PdNiGeSi (space group Pm)
functional: r2SCAN+rVV10
density of states within about 0.4 eV of the Fermi energy: 0.271 states/eV per atom

orthorhombic barium iodide
functional: DFT (PBE)
cell volume per atom: 44.3 A^3/atom
experiment: volume 42.18 Å³/atom (diffraction)

ZrSe2 (space group P42/nmc)
functional: SevenNet-l3i5 (machine-learned potential)
lowest zone-center optical phonon frequency (negative if imaginary): 49.86 cm-1

BiSbTe₃ (space group P2₁/m), ε_biax = +1% in the (001) plane, all other strains zero
functional: DFT (LDA)
elastic strain energy: 1.892 meV/atom
average of the two in-plane principal stresses (tension taken as positive): 0.931 GPa

Sb (space group Pm-3m)
functional: WC
average v_F: 15.86 10⁵ m/s

CrFe₂Co₂Ni₇ (space group P-4m2)
functional: MEAM (force field)
lowest zone-center optical phonon frequency (negative if imaginary): 97.84 cm-1

GaCrO3 (space group R3c), on the lattice of InCrO3
functional: hybrid DFT (HSE06)
magnetic moment: 0.60 μB per atom

AgCuCl2 (space group P3m1), +1.2% biaxial strain in the (0001) plane
functional: DFT (PBE)
remark: without LO-TO splitting
highest Γ-point phonon frequency: 232 cm-1